First-principles data

## ordered SnS0.5SeTe0.5 (P3m1, trigonal), -1% biaxial strain in the (0001) plane, indexed on the ordered cell
PBE+D3(BJ) results
D(E) averaged from about 0.4 eV below to about 0.4 eV above EF: 0.253 states/eV per atom

## Ag3Cu4Al3 (P3m1, trigonal), substitutional Pt on the Cu site (site 3 of 4), 6.25% Pt doping
r2SCAN meta-GGA results
remark: doubtful: the k-mesh, or the interpolation on it, may be too coarse
D(E) averaged from about 0.4 eV below to about 0.4 eV above EF: 0.225 states/eV per atom

## Ti3TaNb2C6 (P2/m)
DFT (PBEsol) results
atomic volume: 10.5 Å^3/atom

## AgCrSe2 (R3m, rhombohedral), substitutional Rb on the Ag site, 1 out of 7
DFT (PBEsol) results
substitution energy E_sub: -1.13 eV

## HfTi2C3 (Immm, orthorhombic)
WC results
D(E) averaged from about 0.4 eV below to about 0.4 eV above EF: 0.162 states/eV per atom

## TaIrTe4, substitutional Nb on the Ta site in a sheet, 25% Nb doping
DFT (PBEsol) results
conduction band minimum below the vacuum level: 4.42 eV

## TiMoS2Te2 (P3m1, trigonal), substitutional Sc on the Ti site, 1 out of 4
DFT-LDA results
remark: doubtful: it includes the strain energy of another functional's geometry
substitution energy E_sub: -0.46 eV

## L10 CoPt (P4/mmm, tetragonal), (110) facet, film thickness 3.8 Å
DFT (PBEsol) results
magnetic moment: 1.23 Bohr magnetons per atom

## Zn2GeP2Cl2 (C2, monoclinic), free-standing 2D crystal, 1 monolayer
revPBE+D3(BJ) results
formation enthalpy: -0.14 eV per atom

## ordered In0.375Ga0.375Al0.25N (Cm, monoclinic), neutral In vacancy (site 3 of 3), calculated in a cell of 32 atoms
DFT (PBE) results
M_tot per cell: 3 μB
maximum local spin moment: 0.540 μB

## LaPtSb (F-43m), Cd substituting for Sb, 1 in 8
DFT (PBE) results
substitution energy E_sub: 1.65 eV

## MgO (Fm-3m), (110) surface, 19.3 Å film
PBE0@PBE results
conduction band minimum below the vacuum level: 1.87 eV
lab value: MgO (Fm-3m): electron affinity 1 eV

## InGaAlAs3 (Imm2, orthorhombic), (010) facet, film thickness 6.2 Å
DFT (PBE) results
ionization potential (IP): 5.00 eV

## Au2Al, film, in (110) orientation,, thickness ≈ 9 Å, Hf substituted for the outermost Al
DFT (PBE) results
calculated E_gap: 0.00 eV

## TaMo3N4 (P-3m1, trigonal), (10-10) facet, film thickness 9.9 Å
DFT (PBEsol) results
calculated E_gap: 0.00 eV

## Cs2HgTeS (Pmc21)
DFT (PBE) results
remark: doubtful: it includes the strain energy of another functional's geometry
formation enthalpy: -0.80 eV per atom

## ordered Mg0.5Zn0.5O (P4/mmm, tetragonal), neutral O vacancy (next to 4 Mg and 2 Zn), calculated in a cell of 32 atoms
HSE06 hybrid DFT results
calculated largest eigenvalue gap in the neighborhood of the Fermi level: 2.643 eV
calculated ε(lowest unoccupied) − ε(highest occupied): 2.643 eV
lab value: Mg0.5Zn0.5O (alloy, P63mc): band gap 4.5 eV (film)

## ordered GaTe0.5Se0.5 (P3m1, trigonal), neutral antisite Ga on the Te sublattice (site 1 of 2), calculated in a cell of 32 atoms
revPBE+D3(BJ) results
remark: doubtful: the moment doesn't fit the electron count, so bands are partly filled on this k-mesh
M_tot per cell: 0.556 μB
maximum local spin moment: 0.184 μB

## Ta3NbN4 (C2)
DFT (PBEsol) results
formation enthalpy: -1.34 eV per atom

## BiSbTe3 (P2/m, monoclinic)
r2SCAN+D4 results
mh* (harmonic average over directions): 0.131 m0
lab value: BiSbTe3 (R-3m): hole mass 0.14 m_e (single crystal, cyclotron mass, field normal to sample surface, p-type metallic sample, Shubnikov-de Haas oscillations)

## BiSbSTe2 (R3m, rhombohedral), free-standing 2D crystal, 2 layers thick
HSE06 hybrid DFT results
calculated E_gap: 0.80 eV

## Ca2CuGe (Amm2, orthorhombic), substitutional Cd on the Cu site, 25% Cd doping
PBE+D3(BJ) results
D(E) averaged from about 0.4 eV below to about 0.4 eV above EF: 0.628 states/eV per atom

## ordered Rb0.5K0.5Cl (P4/mmm, tetragonal), (110) facet, film thickness 9.4 Å
HSEsol results
conduction band minimum below the vacuum level: 0.96 eV

## MgCuAl2 (Cmcm, orthorhombic), (001) facet, film thickness 3.5 Å
DFT (PBEsol) results
⟨dNN⟩: 2.519 Å
height difference between the highest and lowest nuclei in the film: 2.610 Å
minimum interatomic distance: 2.481 Å

## GaAlNP (P3m1, trigonal)
DFT (PBE) results
bulk modulus B0: 101 GPa

## rock-salt GdSb
DFT (PBEsol) results
lattice parameter along the a axis: 6.172 Å
lab value: a = 6.219 Å (rocksalt)

## B4N3P (R-3m, rhombohedral), free-standing 2D crystal, 1 monolayer
PBE+D3 results
calculated minimum direct band gap: 3.373 eV

## PbCdSnTe3 (P3m1, trigonal), (11-20) facet, film thickness 4.4 Å
AM05 results
conduction band minimum below the vacuum level: 3.88 eV

## ordered PbGe0.5Sn0.5 (Pmm2, orthorhombic)
DFT (PBEsol) results
D(E) averaged from about 0.4 eV below to about 0.4 eV above EF: 0.233 states/eV per atom

## ZrTiNbN3 (Imm2, orthorhombic), neutral N vacancy (site 1 of 3), calculated in a cell of 30 atoms
DFT (PBE) results
D(E) averaged from about 0.4 eV below to about 0.4 eV above EF: 0.430 states/eV per atom

## BaSrH3NO6 (P-6)
DFT (PBEsol) results
static relative permittivity: 9.6

## CaGe, (001) film, about 8 Å thick
DFT-LDA results
lattice parameter along the a axis: 4.427 Å
lattice constant b: 10.59 Å
⟨dNN⟩: 2.778 Å
thickness excluding van der Waals radii: 6.224 Å